Calculated properties

When copper aluminium ditelluride (CuAlTe2) (No. 156) (-3% isotropic strain within the (0001) plane) is calculated with AM05 (remark: without LO-TO splitting), the top optical phonon is 354 cm⁻¹.

When a 2D form of indium(II) telluride (InTe) (biaxially strained in plane by -2%) is calculated with DFT (PBE) (remark: without LO-TO splitting), the top optical phonon is 200 cm⁻¹.

We ran DFT (PBE) on Cs4HfPbCl12 (No. 166) (remark: without LO-TO splitting) and found that its top optical phonon is 315 cm⁻¹.

When Mg2AuAgZn2 (P-6m2) is calculated with SevenNet-l3i5 (machine-learned potential) (remark: without LO-TO splitting), the top optical phonon is 256 cm⁻¹.

We ran LAK on a 2D form of zirconium disulphide (ZrS2) (remark: without LO-TO splitting) and found that its top optical phonon is 349 cm⁻¹.

We ran DFT-LDA on TiSiO4 (Cmmm) (remark: without LO-TO splitting) and found that its top optical phonon is 872 cm⁻¹.

We ran rev-vdW-DF2 on TaMoS2Se2 (P-6m2) (remark: without LO-TO splitting) and found that its top optical phonon is 391 cm⁻¹.

When WC-type tungsten mononitride is calculated with CHGNet 0.3.0 (machine-learned potential) (remark: without LO-TO splitting), the top optical phonon is 293 cm⁻¹.

We ran MACE-MPA-0+D3(BJ) (machine-learned potential) on In2Ga2AlSb5 (No. 160) (+1.5% isotropic strain within the (0001) plane) (remark: without LO-TO splitting) and found that its top optical phonon is 288 cm⁻¹.

We ran MACE-MPA-0 (machine-learned potential) on Sr2TiHfO6 (No. 99) (remark: without LO-TO splitting) and found that its top optical phonon is 789 cm⁻¹.

We ran DFT (PBEsol) on ordered CdS0.5Se0.5 (No. 156) (-1.5% isotropic strain within the (0001) plane) (remark: without LO-TO splitting) and found that its top optical phonon is 270 cm⁻¹.

We ran DFT (PBEsol) on willemite-II Si3N4 (I-43d) (-1% uniaxial strain along [111]) (remark: without LO-TO splitting) and found that its top optical phonon is 930 cm⁻¹. Measurements on unstrained Si3N4 (beta, P63/m) find a highest zone-centre phonon of 1045 cm⁻¹ (ceramic, 300 K, micro-Raman).

When La2SSe2 (No. 187) (+2.4% biaxial strain in (10-10), no Poisson relaxation) is calculated with DFT (PBE) (remark: without LO-TO splitting), the top optical phonon is 285 cm⁻¹.

We ran DFT (PBEsol) on ordered Ge0.5Si0.5O2 (No. 65) (+2% isotropic strain within the (100) plane) (remark: without LO-TO splitting) and found that its top optical phonon is 838 cm⁻¹.

We ran AM05 on tungstia (WO3) (No. 221) (remark: without LO-TO splitting) and found that its top optical phonon is 574 cm⁻¹.

When SnSrHf2O6 (Amm2) is calculated with DFT-LDA (remark: without LO-TO splitting), the top optical phonon is 801 cm⁻¹.